DFT results

LaPdSb (P63mc) by PBEsol, quasi-harmonic to first order → average linear thermal expansion coefficient at 300 K (PBEsol) 10.3 ppm/°C, DFT-PBEsol average linear TEC in the range 300–1000 K 10.7 ppm/°C, average Grüneisen parameter at 300 K (PBEsol) 1.45, PBEsol thermal pressure coefficient at 300 K 2.41 MPa/K
Rb4Au3Se3Br (P-6m2) by r2SCAN+rVV10 → formation enthalpy -0.93 eV per atom
Pt5PbGe (P4/mmm) by r²SCAN → formation enthalpy -0.26 eV per atom
ThAuCd (P-62m) by r²SCAN → atomic volume 24.1 Å³ per atom
KAlF4 (P4/mbm) by r²SCAN → electronic part of the relative permittivity (ε_el) 1.94, lowest zone-center optical phonon frequency -39 cm⁻¹, top of the phonon spectrum at Γ with the LO–TO correction applied 769 cm⁻¹
InS (indium monosulfide) (Pnma) by r2SCAN+rVV10 → bulk modulus B 32 GPa
CaAc2HfS6 (P21/c) by r2SCAN with independent particles and HSE06's gap, where absorption reaches 1 per μm → photon energy at which the absorption coefficient reaches 1 μm⁻¹ 3.30 eV
LiLuOF2 (Cmcm) by r²SCAN → ρ_calc 6.97 g/cc, cohesive energy 5.79 eV per atom
TiTaB4 (P6/mmm) by r2SCAN, from the Fermi surface → mean plasma energy ħω_p 7.12 eV
Ca2HoBiO6 (R3) by r²SCAN (remark: 4f moments left out) → magnetic moment per atom 0.00 μB/atom
beta-K2SO4-type cesium selenate by r²SCAN → atomic volume 21.8 Å³ per atom [experiment: volume 21.58 Å³/atom (diffraction)]
BaAuSb (P63/mmc) by r2SCAN+rVV10 → atomic volume 30.7 Å³ per atom [experiment: volume 30.23 Å³/atom (diffraction)]